compound	symmetry	case	theory	remark	result	measured
wurtzite aluminium arsenide	#186	Si replacing Al, 4.17% Si	PBE	-	lattice constant a 4.048 Å; lattice constant c 6.651 Å; average bond length at the dopant site (4 nearest neighbors) 2.471 Å; lattice volume change on a per-atom basis 0.038 %	-
BiTaK₂O₆	#225	F replacing O, 1 in 18	PBE	-	lattice constant a 8.335 Å; average bond length at the dopant site (2 nearest neighbors) 2.213 Å; lattice volume change on a per-atom basis 3.094 %	-
ordered AlP₀.₇₅Sb₀.₂₅	#1	S replacing P (site 2 of 3), 1 in 12	r2SCAN	-	lattice constant a 3.996 Å; b 6.900 Å; lattice constant c 6.893 Å; average bond length at the dopant site (4 nearest neighbors) 2.437 Å; lattice volume change on a per-atom basis -0.581 %	-
vacancy-ordered double perovskite cesium hexaiodozirconate	-	Ti replacing Zr, 1 in 4	r2SCAN	-	lattice constant a 11.78 Å; average bond length at the dopant site (6 nearest neighbors) 2.770 Å; lattice volume change on a per-atom basis -1.156 %	-
huntite-type YFe3B4O12	R32	N substituting for O (site 3 of 3), 4.17% N	PBE	not the ground state	lattice constant a 9.648 Å; lattice constant c 7.632 Å; mean shortest interatomic distance from the doping site 1.452 Å; lattice volume change on a per-atom basis -0.402 %	-
ordered Zr₁.₅Ti₀.₅N	#38	-	PBE	-	lattice constant a 3.243 Å; b 7.679 Å; lattice constant c 7.353 Å; D_calc 6.341 g/cm^3; mean NN distance 2.190 Å; minimum atomic pair distance r_min 2.112 Å	-
ordered Ba₀.₅Sr₀.₅F₂	#166	Ca replacing Sr, 1 in 4	PBE	-	lattice constant a 4.273 Å; lattice constant c 20.84 Å; average bond length at the dopant site (8 nearest neighbors) 2.500 Å; lattice volume change on a per-atom basis -1.957 %	-
C	Fd-3m	-	PBE	-	lattice constant a 3.568 Å	a = 3.567 Å (diamond, 300 K)
ordered Sn₀.₅Ge₀.₅	#186	P replacing Ge, 1 in 18	r2SCAN	-	lattice constant a 4.323 Å; lattice constant c 7.103 Å; average bond length at the dopant site (4 nearest neighbors) 2.634 Å; lattice volume change on a per-atom basis -0.096 %	-
ordered Hf₀.₇₅Zr₀.₂₅Se₁.₇₅Te₀.₂₅	#8	-	PBE+D3(BJ)	-	lattice constant a 13.96 Å; b 3.728 Å; lattice constant c 12.97 Å; D_calc 7.271 g/cm^3; mean NN distance 2.675 Å; β (conventional cell) 117.8 deg	-
ordered GaSe₀.₇₅S₀.₂₅	#156	under +2% of biaxial strain in the (0001) plane	PBE+D3(BJ)	-	lattice constant a 3.813 Å; lattice constant c 15.55 Å	-
SnAlZr₆	#200	Zn replacing Al, 1 in 4	r2SCAN	-	lattice constant a 5.586 Å; average bond length at the dopant site (12 nearest neighbors) 3.120 Å; lattice volume change on a per-atom basis -0.229 %	-
Ta3Nb5N8	Pm	-	PBEsol	-	lattice constant a 5.112 Å; b 5.529 Å; lattice constant c 5.911 Å; β (conventional cell) 90.01 deg	-
ordered Ge₀.₈₇₅Si₀.₁₂₅	#160	-	PBEsol	-	lattice constant a 3.987 Å; lattice constant c 39.02 Å	-
marcasite-type iron diselenide	#58	Mn replacing Fe, 1 in 8	PBEsol	-	lattice constant a 4.757 Å; b 5.713 Å; lattice constant c 3.535 Å; average bond length at the dopant site (6 nearest neighbors) 2.358 Å; lattice volume change on a per-atom basis 0.557 %	-
Mg₆S₅Se	#156	Sb replacing Se, 1 in 4	LDA	-	lattice constant a 3.996 Å; lattice constant c 19.72 Å; average bond length at the dopant site (4 nearest neighbors) 2.707 Å; lattice volume change on a per-atom basis 1.012 %	-
ordered MgS₀.₂₅Se₀.₂₅Te₀.₅	#38	-	PBEsol	-	lattice constant a 8.651 Å; b 8.665 Å; lattice constant c 12.17 Å	-
Nb2CN	P-6m2	Sb substituting for Nb, 25% Sb	PBEsol	-	lattice constant a 3.053 Å; lattice constant c 6.178 Å; average bond length at the dopant site (6 nearest neighbors) 2.668 Å; lattice volume change on a per-atom basis 14.03 %	-
Zn3S2Se	Imm2	-	PBEsol	-	lattice constant a 3.851 Å; b 11.55 Å; lattice constant c 5.442 Å; D_calc 4.652 g/cm^3; mean NN distance 2.336 Å; minimum atomic pair distance r_min 2.320 Å	-
ordered HfSe₀.₅S₀.₅Te	-	freestanding sheet	PBE	-	lattice constant a 3.826 Å; mean NN distance 2.684 Å; separation of the outermost nuclei along the surface normal 3.393 Å; mean bond length at the Se site for 3-fold coordination 2.680 Å; mean bond length at the S site for 3-fold coordination 2.539 Å	-
Al2CS	P3m1	-	PBEsol	-	lattice constant a 3.436 Å; lattice constant c 6.029 Å	-
GeSiO4	Cmmm	Fe substituting for Si, 1 in 4	PBE	-	lattice constant a 6.175 Å; b 6.213 Å; lattice constant c 2.837 Å; average bond length at the dopant site (6 nearest neighbors) 1.891 Å; lattice volume change on a per-atom basis 1.614 %	-
m-hafnium dioxide	-	-	r2SCAN	-	lattice constant a 5.114 Å; b 5.181 Å; lattice constant c 5.296 Å; D_calc 10.10 g/cm^3; mean NN distance 2.074 Å; β (conventional cell) 99.47 deg	a = 5.117, b = 5.175, c = 5.291 Å (on the paper's own axes), density 10.108 g/cm³ (monoclinic, baddeleyite type, 298 K, X-ray density)
cubic SrTiO3	Pm-3m	Ni substituting for Ti, 1 in 8	LDA	-	lattice constant a 3.833 Å; average bond length at the dopant site (6 nearest neighbors) 1.870 Å; lattice volume change on a per-atom basis -1.700 %	-
NiCu₂Rh	#25	-	PBE	-	lattice constant a 2.620 Å; b 4.232 Å; lattice constant c 4.453 Å; D_calc 9.710 g/cm^3; mean NN distance 2.560 Å; mean bond length at the Cu site for 12-fold coordination 2.596 Å	-
Mg7ZnO8	Cmmm	Au substituting for Mg (site 3 of 3), 7.14% Au	r2SCAN	-	lattice constant a 6.050 Å; b 12.10 Å; lattice constant c 4.215 Å; average bond length at the dopant site (6 nearest neighbors) 2.282 Å; lattice volume change on a per-atom basis 3.608 %	-
InGaPSb	P3m1	under -2.4% of biaxial strain in the (0001) plane (on the ordered crystal's own axes)	PBE	-	lattice constant a 4.187 Å; lattice constant c 7.139 Å	-
ZnMgGeO₄	#74	N replacing O (next to 1 Ge, 1 Mg and 2 Zn), 1 in 16	PBEsol	-	lattice constant a 5.879 Å; b 5.869 Å; lattice constant c 8.594 Å; average bond length at the dopant site (4 nearest neighbors) 1.971 Å; lattice volume change on a per-atom basis 0.338 %	-
ordered Cd₀.₅Zn₀.₅O	#156	N replacing O (next to 1 Cd and 3 Zn), 12.5% N	PBE	-	lattice constant a 3.433 Å; lattice constant c 5.682 Å; average bond length at the dopant site (4 nearest neighbors) 2.060 Å; lattice volume change on a per-atom basis -0.447 %	-
Hf2ZrS3Se3	P3m1	Sb substituting for S (site 3 of 3), 1 in 12	PBE+D3(BJ)	-	lattice constant a 3.677 Å; lattice constant c 17.74 Å; average bond length at the dopant site (3 nearest neighbors) 2.900 Å; lattice volume change on a per-atom basis 0.467 %	-
TaTiSi₄	-	thin (110)-oriented layer, about 8 Å thick (on the ordered crystal's own axes)	PBEsol	-	lattice constant a 4.759 Å; b 8.577 Å; mean NN distance 2.508 Å; separation of the outermost nuclei along the surface normal 7.223 Å	-
RuTaN	#129	O replacing N, 1 in 8	PBE	-	lattice constant a 3.001 Å; lattice constant c 8.131 Å; average bond length at the dopant site (6 nearest neighbors) 2.288 Å; lattice volume change on a per-atom basis 0.333 %	-